DFT results

GGA-PBE run on β-AlLi finished: ΔEf = -0.19 eV atom⁻¹; vs observed: formation enthalpy = -48.6 kJ/mol (experimental value quoted from Barin's thermochemical tables)